Simulation summary

Compound	Space group	System	Functional	Remark	Result	experimental value
Ba2Cu2CoO2S2	I4/mmm	-	r2SCAN and PBEsol+U	-	wavenumber of the most intense infrared band 293 cm-1; maximum IR mode intensity 1772 km/mol; sum of IR intensities 4468 km/mol; highest LO frequency of the IR-active modes 488 cm-1	-
BaTeS3	Pnma	-	r2SCAN+rVV10	-	frequency of the highest phonon mode 372 cm-1; mean phonon frequency 160 cm-1; TD derived from the average phonon frequency 307 K; width of the widest forbidden frequency range between phonon bands 72 cm-1; ZPVE 29.7 meV atom⁻¹; isochoric specific heat capacity (298 K) 0.323 J g⁻¹ K⁻¹	-
SiNF	Pmn2_1	Si 2p core level, reference: silicon, in space group 227	r2SCAN	-	BE relative to the VBM 100.58 eV; XPS chemical shift 1.79 eV; initial-state core-level shift -0.37 eV; core-level shift due to final-state effects 2.16 eV	-
Li4RuH6	R-3c	-	r2SCAN	-	square root of the per-axis mean-square displacement (MSD) of Li at 298 K 0.153 Å; square root of the per-axis mean-square displacement (MSD) of Ru at 298 K 0.088 Å; square root of the per-axis mean-square displacement (MSD) of H at 298 K 0.171 Å	-
Hf5Ga2C3	R-3m	-	r2SCAN	-	volume per atom 15.5 Å3/atom	-
Ba2WMoO8	I-4	-	r2SCAN	-	elastic tensor component C16 -11.5 GPa	-
Ba3V4O13	C2/c	-	r2SCAN	-	square root of the per-axis mean-square displacement (MSD) of Ba at 0 K 0.041 Å; square root of the per-axis mean-square displacement (MSD) of V at 0 K 0.044 Å; square root of the per-axis mean-square displacement (MSD) of O at 0 K 0.070 Å	-
Co3SnGe2	P6/mmm	-	r2SCAN	-	phonon energy at 50% accumulation of the 77 K electrical resistivity 14 meV	-
CaSi2B2O8	Pnma	at 600 K	r2SCAN	-	percentage ratio of third-order to harmonic forces under classical thermal sampling 17; percentage contribution of four-phonon processes to the scattering of heat-carrying phonons 12; Wigner coherence term as a percentage of total κL 27	-
scheelite-type YVO4	I41/a	at 300 K	r2SCAN	-	a-axis lattice thermal conductivity 7.7 W/(m·K); b-axis lattice thermal conductivity 7.7 W/(m·K); κL along c 6.3 W/(m·K)	YVO4 (I41/amd): thermal conductivity 8.9 W/(m K) (in the basal plane, 295 K, quasi-one-dimensional flash method), thermal conductivity 9.5 W/(m K) (single crystal, along c, undoped, approximate literature average)
CuCo3(PO4)4	Pm	at 300 K	r2SCAN+U	-	percentage ratio of third-order to harmonic forces under classical thermal sampling 14; percentage contribution of four-phonon processes to the scattering of heat-carrying phonons 17; Wigner coherence term as a percentage of total κL 11	-
aluminum monoxycarbide	Pna2_1	-	r2SCAN	-	Ps 129 μC/cm²; barrier height for polarisation switching, upper bound 142 meV atom⁻¹; upper bound on the polar well depth -13.6 meV atom⁻¹; upper limit of the intrinsic coercive field 75.5 MV/cm; energy difference ΔE (non-polar reference minus polar structure) -13.6 meV atom⁻¹	-
bismuth telluride	Fmm2	-	r2SCAN with spin–orbit coupling	The undoped crystal's own electrons and holes change the coefficient by 10 μV/K or more up to 10¹⁹ per cm³ at 300 K, up to 10²⁰ at 600 K and up to 10²⁰ at 900 K, and the second set's often at heavier doping and lower temperature too. Those values, of which some even have their sign reversed, hang on the gap, and on giving electrons and holes the same relaxation time. r2SCAN usually makes a gap too narrow. HSE06 gives these bands a gap of 0.18 eV	intrinsic Seebeck coefficient along the c axis at room temperature -196 uV/K; intrinsic Seebeck coefficient along the c axis at 600 K -105 uV/K; intrinsic Seebeck coefficient along the c axis at 900 K -71 uV/K	-
α-molybdenum disilicide	-	free holes	HSE06 with spin–orbit coupling	-	thermoelectric power (TEP) at 900 K with doping of 1e+18 per cubic centimetre 5 uV/K; thermoelectric power (TEP) at 900 K with doping of 1e+19 per cubic centimetre 6 uV/K; thermoelectric power (TEP) at 900 K with doping of 1e+20 per cubic centimetre 6 uV/K; thermoelectric power (TEP) at 900 K with doping of 1e+21 per cubic centimetre 12 uV/K	-
Cd2SnSiAs4	I-4	-	r2SCAN and r2SCAN+rVV10	-	highest LO frequency of the IR-active modes 385 cm-1	-
Sr2PN3	Cmce	evaluated at temperature T = 600 K	r2SCAN	-	frequency at 50% cumulative lattice thermal conductivity 61 cm-1; frequency at 90% cumulative lattice thermal conductivity 358 cm-1	-
Na3Sc(BO3)2	P2_1/c	-	r2SCAN	-	RMS atomic displacement (Na, a axis, 298 K) 0.121 Å; Na rms displacement from equilibrium along b, ⟨u_b²⟩^(1/2), at 298 K 0.133 Å; r.m.s. amplitude of thermal vibration of Na along the c-axis at T = 298 K 0.137 Å; RMS atomic displacement (Sc, a axis, 298 K) 0.073 Å; Sc rms displacement from equilibrium along b, ⟨u_b²⟩^(1/2), at 298 K 0.070 Å; r.m.s. amplitude of thermal vibration of Sc along the c-axis at T = 298 K 0.094 Å	-
Nb3N2	R-3c	-	r2SCAN	-	ωp (E ∥ a) 3.8 eV; Drude plasma energy ħω_p in the c direction 4.1 eV	-
Tl2PdCl4	P4/mmm	at 300 K	r2SCAN+rVV10	-	percentage ratio of third-order to harmonic forces under classical thermal sampling 22; percentage contribution of four-phonon processes to the scattering of heat-carrying phonons 18; Wigner coherence term as a percentage of total κL 16	-
cobalt sulfarsenide	P2_13	evaluated at temperature T = 300 K	r2SCAN	-	median free path of the heat carriers 94 nm; median group velocity of heat-carrying phonons 3.7 km/s; median lifetime of the phonons responsible for heat conduction 24 ps	-
BaCa2Te3	P-3m1	evaluated at temperature T = 600 K	r2SCAN+rVV10	-	frequency at 50% cumulative lattice thermal conductivity 48 cm-1; frequency at 90% cumulative lattice thermal conductivity 89 cm-1	-
EuCuP	P63/mmc	-	r2SCAN	-	square root of the per-axis mean-square displacement (MSD) of Eu at 298 K 0.083 Å; square root of the per-axis mean-square displacement (MSD) of Cu at 298 K 0.087 Å; square root of the per-axis mean-square displacement (MSD) of P at 298 K 0.083 Å	-
NaLiTe	Pnma	-	r2SCAN+rVV10	-	RMS atomic displacement (Na, a axis, 298 K) 0.149 Å; Na rms displacement from equilibrium along b, ⟨u_b²⟩^(1/2), at 298 K 0.152 Å; r.m.s. amplitude of thermal vibration of Na along the c-axis at T = 298 K 0.158 Å; RMS atomic displacement (Li, a axis, 298 K) 0.154 Å; Li rms displacement from equilibrium along b, ⟨u_b²⟩^(1/2), at 298 K 0.141 Å; r.m.s. amplitude of thermal vibration of Li along the c-axis at T = 298 K 0.142 Å	-
In3GaN4	Cm	N 1s core level, reference: TiN, in space group 225	r2SCAN	-	BE relative to the VBM 395.35 eV; XPS chemical shift -1.82 eV; initial-state core-level shift -2.11 eV; core-level shift due to final-state effects 0.29 eV	-